Simulation summary

vdW-DF2 predicts that Ru (#225) has a C44 of 190.1 GPa, a Poisson's ratio from the Hill-averaged bulk and shear moduli of 0.244, a longitudinal sound velocity vl (polycrystalline) of 6.208 km s⁻¹, a transverse wave speed cT in a polycrystalline solid of 3.613 km s⁻¹ and a θD from the mean sound velocity of 483.4 K. Experimentally, Ru (hcp, P63/mmc) has a Poisson's ratio of 0.25, a longitudinal speed of sound of 6530 m/s (293 K) and a transverse speed of sound of 3740 m/s. Experimentally, Ru (hexagonal, P63/mmc) has a Debye temperature of 600 K (approximate).

PBE+rVV10L predicts that Ca₅ZnO₆ (#187) has an average electron effective mass of 0.46 m_e.

PBEsol predicts that Pb₁₁Bi (#25) (+0.8% [001] uniaxial strain) has a V/N of 29.9 A^3/atom.

PET-MAD-S 1.6 (machine-learned potential) gives WRuSi₄ (#12) a ΔEf of -0.22 eV atom⁻¹.

PET-MAD-S 1.6 (machine-learned potential) predicts that Cu₃PSb (#187) has a lowest optical phonon frequency at Γ (imaginary shown as negative) of -80.02 cm^-1.

PBEsol gives Mg3Sb2 (P-3m1) (-2.25% biaxial strain in the (0001) plane) a computed minimum direct band gap of 1.395 eV.

PBE predicts that PbNb2O6 (R3) has a ΔEf of -2.43 eV atom⁻¹.

SevenNet-l3i5 (machine-learned potential) gives LiSrGaP₂ (#119) (+1% [110] uniaxial strain) (remark: without LO-TO splitting) a maximum zone-center phonon frequency (no LO-TO splitting) of 416 cm^-1.

PBEsol gives SiO₂ (#9) a lattice parameter a of 5.087 Å, a unit-cell edge length b of 8.728 Å, a unit-cell parameter c of 8.379 Å, a density of 2.146 g/cm³, a mean distance to the closest neighbouring atom of 1.616 Å and a lattice angle β of the conventional cell of 91.56 °. Measurements on SiO2 (Cc) find a = 18.49, b = 4.991 Å (single crystal, single-crystal X-ray diffraction, on the paper's own axes) and a density of 2.27 g/cm³ (tridymite (monoclinic)).

PBEsol predicts that W₃CrO₁₂ (#148) (remark: doubtful: it includes the strain energy of another functional's geometry) has a ΔEf of -1.92 eV atom⁻¹.

MACE-MPA-0 (machine-learned potential) gives Ga2InC2 (I4/mmm) a K0 of 115 GPa.

r²SCAN gives rocksalt GeSe (#225) a G_Hill of 49.67 GPa, a VRH-averaged elastic modulus E of 118.3 GPa, a C11 of 176.8 GPa, a C12 of 7.32 GPa and a C44 of 34.21 GPa.

PBEsol gives Sr₂HfTiO₆ (#25) a lowest optical phonon frequency at Γ (imaginary shown as negative) of -143.6 cm^-1.

HSE06@PBE gives NaLiTa2O6 (R3) (-4.5% uniaxial strain along [11-20], other dimensions held) a computed band gap of 5.24 eV.

LDA (VWN) predicts that Re₃B (#63) has an electronic DOS in a window of about ±0.2 eV centered on the Fermi energy of 0.572 states/eV per atom.

PET-OMat-S (machine-learned potential) gives Mn6SiSnC2 (P4/mmm) (+2.4% biaxial strain in the (001) plane) a strain energy Es of 11.71 meV atom⁻¹ and a ⟨σ∥⟩ (tension positive) of 6.027 GPa.

PBEsol gives Na₂PdC₂ (#164) a computed band gap of 0.71 eV. Experimentally, it has a smallest direct gap of 2.09 eV (powder, diffuse reflectance).

PBEsol gives Cu₂InGaO₄ (#10) (remark: doubtful) a hole effective mass (harmonic mean over directions) of 1.103 m_e.

GW (G0W0 from PBE) gives beta-GaS (relaxed from P63/mmc) a computed band gap of 2.36 eV. Experiment gives it a band gap of 2.5 eV.

MACE-MPA-0 (machine-learned potential) gives Ca₈Sb₄OH₂ (#139) a lowest optical phonon frequency at Γ (imaginary shown as negative) of 39.18 cm^-1.

SCAN gives Na3AuO (Pm-3m) a K0 of 37 GPa.

SevenNet-l3i5 (machine-learned potential) predicts that β-Sn₃N₄ has a lowest optical phonon frequency at Γ (imaginary shown as negative) of 57.13 cm^-1.

PBEsol predicts that PbB₂SiO₆ (#148) has a density of 5.652 g/cm³, a mean distance to the closest neighbouring atom of 1.539 Å, a lattice parameter a of 4.706 Å, a unit-cell parameter c of 16.21 Å and a mean bond length between the Si site and its 6 nearest neighbours of 1.790 Å.

LDA gives AlB₅N₃P₃ (#156) a V/N of 10.5 A^3/atom.